DFT results

[MACE-MPA-0 (machine-learned potential)] Ca3Pt2Au (space group P4/mmm) (remark: without LO-TO splitting): ω_max(Γ) = 216 cm-1
[LDA] AlC2 (space group P6/mmm), at the lattice parameters of AlB2 (remark: without LO-TO splitting): ω_max(Γ) = 366 cm-1
[PET-OMat-S (machine-learned potential)] NbAl2Mn3 (space group P4/mmm) (remark: without LO-TO splitting): ω_max(Γ) = 320 cm-1
[rev-vdW-DF2] rhombohedral WS2, external pressure of 1.5 GPa (remark: without LO-TO splitting): ω_max(Γ) = 428 cm-1 [expt.: WS2 (P63/mmc) at ambient pressure: highest zone-centre phonon 438.3 cm⁻¹ (powder, 300 K, infrared reflectance)]
[GGA-PBEsol] AuCu2Zn (space group I-4m2) (remark: doubtful: differences from other cells or methods may come from unequal k-meshes, smearings or other settings; without LO-TO splitting): ω_max(Γ) = 205 cm-1
[PET-OMAD-S (machine-learned potential)] Rb2NaP (space group P63/mmc), +1.5% biaxial strain in the (0001) plane, other dimensions held (remark: without LO-TO splitting): ω_max(Γ) = 166 cm-1
[GGA-PBEsol] V3Mo5 (space group P4/mmm), external pressure of 4 GPa (remark: without LO-TO splitting): ω_max(Γ) = 316 cm-1
[GGA-PBEsol] Mg3RhAg2 (space group P4/mmm) (remark: without LO-TO splitting): ω_max(Γ) = 308 cm-1